DFT results

Compound  Space group  Case  Method  V/N [Å³/atom]  experimental value
NbAu₂  #191  under 8 GPa pressure  HSE06  16.4  NbAu2 (P6/mmm) at ambient pressure: volume = 16.69 Å³/atom (diffraction)
Zr3SSe5  P3m1  +2% biaxial strain in the (0001) plane  rVV10  26.3  -